We ran r2SCAN meta-GGA on Al2Sc6CN (Fm-3m) (uniaxial [111] strain of +2.4%) and found that its calculated energy gap is 0.00 eV. We ran MS2 on aluminum arsenide (AlAs) (P4_2/mnm) and found that its calculated energy gap is 1.77 eV. When AlAs (zinc blende, F-43m) is measured, the band gap is 2.2 eV (300 K). When MgBaO2 (P4/nmm) (at 12 gigapascals) is calculated with HSE06 hybrid DFT, the calculated energy gap is 4.29 eV. We ran rVV10 on Ta2C (P-31m) and found that its calculated energy gap is 0.00 eV. Experiment gives Ta2C (hexagonal) a band gap of 0 eV (metallic, no gap). When ScInAl2N4 (C2/m) (+2% biaxial strain in the (001) plane, other dimensions held) is calculated with HSE06 hybrid DFT, the calculated energy gap is 3.11 eV. We ran WC on MoTa2Hf (P4/mmm) (lattice fixed to that of TiTa2Mo) and found that its calculated energy gap is 0.00 eV. We ran HSE06 hybrid DFT on La2O2Te (I4/mmm) (+2.25% uniaxial strain along [110], other dimensions held) and found that its calculated energy gap is 2.68 eV. We ran r2SCAN+SOC on InTlFr2Cl6 (Fm-3m) and found that its calculated energy gap is 2.86 eV. When ordered Mg0.75Hg0.25Se (Pm-3m) is calculated with HSE06 hybrid DFT, the calculated energy gap is 0.00 eV. When NiPd5Ag2 (P2/m) is calculated with HSE06 hybrid DFT, the calculated energy gap is 0.00 eV. When Al3RhIr2 (Cmmm) ((001)-plane biaxial strain: +1%) is calculated with HSE06 hybrid DFT, the calculated energy gap is 0.00 eV. When CuIrHf (Cmcm) ((010)-plane biaxial strain: -0.8%) is calculated with HSE06 hybrid DFT, the calculated energy gap is 0.00 eV. We ran HISS+SOC on Sn4Au2Pd (R-3m) (uniaxial [0001] strain of +1%) and found that its calculated energy gap is 0.00 eV. We ran DFT (PBEsol) on Zr3CN2 (Cm) (lattice fixed to that of Nb3CN2) and found that its calculated energy gap is 0.00 eV. We ran HISS on silicon arsenide (SiAs) (I4mm) (lattice fixed to that of GeAs) and found that its calculated energy gap is 0.00 eV. In the lab, unstrained SiAs (C2/m) shows a band gap of 1.45 eV (powder, diffuse reflectance). We ran HSE06 hybrid DFT on yttrium hafnate (Y2Hf2O7) (C2/m) and found that its calculated energy gap is 5.98 eV. When Hg3ZnSeTe3 (Cm) is calculated with HSE06 hybrid DFT, the calculated energy gap is 0.21 eV. When Ga3InTe3S (P3m1) is calculated with MN15, the calculated energy gap is 2.41 eV. When TlLiNa2I4 (Cmmm) ((010) biaxial strain, ε∥ = +1%, ε⊥ = 0) is calculated with RS-DDH, the calculated energy gap is 4.33 eV. We ran HSEsol on Ir4FeGe3 (P4/mmm) and found that its calculated energy gap is 0.00 eV. We ran HSEsol on Y2SeH4 (R-3m) (lattice fixed to that of Y2SH4) and found that its calculated energy gap is 1.78 eV. We ran DFT (PBEsol) on Mg3Zn4O7 (R3m) (+3% biaxial strain in the (0001) plane) and found that its calculated energy gap is 1.16 eV. We ran HSE06 hybrid DFT on Hf2SnN (R-3m) (on the lattice of Ti2SnN) and found that its calculated energy gap is 0.00 eV. We ran HSE06 hybrid DFT on Hg7S2Se2Te3 (R3m) and found that its calculated energy gap is 0.00 eV.